Computed values

* paraelectric BaAl₂O₄, under biaxial strain of +1.2% in the (0001) plane: HSE06 cell volume per atom 15.2 Å³ per atom [experiment: unstrained BaAl2O4 (P6322): volume = 14.82 Å³/atom (diffraction)]
* orthorhombic FeCoNi₁₄ [Amm2]: r2SCAN cell volume per atom 10.6 Å³ per atom
* V2PdLi [P4/mmm]: HSE06 cell volume per atom 13.0 Å³ per atom
* C6H18Cr2N12 [R-3]: r2SCAN+rVV10 cell volume per atom 10.0 Å³ per atom
* V2O5 [I4/mmm]: r2SCAN cell volume per atom 11.6 Å³ per atom [experiment: V2O5 (Pmmn): volume = 12.65 Å³/atom (diffraction)]
* orthorhombic BaCaSnO₄ [Cmc2₁]: GAM cell volume per atom 15.9 Å³ per atom
* PdF2-type NiF₂, parallel spins: WC cell volume per atom 9.9 Å³ per atom [experiment: NiF2 (P42/mnm): volume = 11.11 Å³/atom (diffraction)]
* orthorhombic Mg₂Cd₂ZnS₅ [Imm2]: vdW-DF-cx cell volume per atom 22.9 Å³ per atom
* tetragonal Sr₂Ti₂P₂OF₂ [I4/mmm]: PBEsol cell volume per atom 16.6 Å³ per atom
* rhombohedral YNiCuZn [R3m], uniaxial [11-20] strain of +1%: CHGNet 0.3.0 (machine-learned potential) cell volume per atom 17.2 Å³ per atom
* tetragonal La₂SbO₂ [I4/mmm]: SevenNet-l3i5 (machine-learned potential) cell volume per atom 23.2 Å³ per atom
* tetragonal MnFe₃Al₄ [P4/mmm]: MACE-MPA-0 (machine-learned potential) cell volume per atom 12.0 Å³ per atom
* NaFeS2 [I-42d]: PBEsol cell volume per atom 22.0 Å³ per atom [experiment: NaFeS2 (I222): volume = 22.84 Å³/atom (diffraction)]
* monoclinic In₂GaP₂As [Cm]: MACE-MPA-0 (machine-learned potential) cell volume per atom 25.6 Å³ per atom
* trigonal Ti₆O [P-31m]: HSE06 cell volume per atom 15.0 Å³ per atom [experiment: volume = 15.43 Å³/atom (diffraction)]
* HfZrC2 [P3m1]: PBEsol cell volume per atom 12.5 Å³ per atom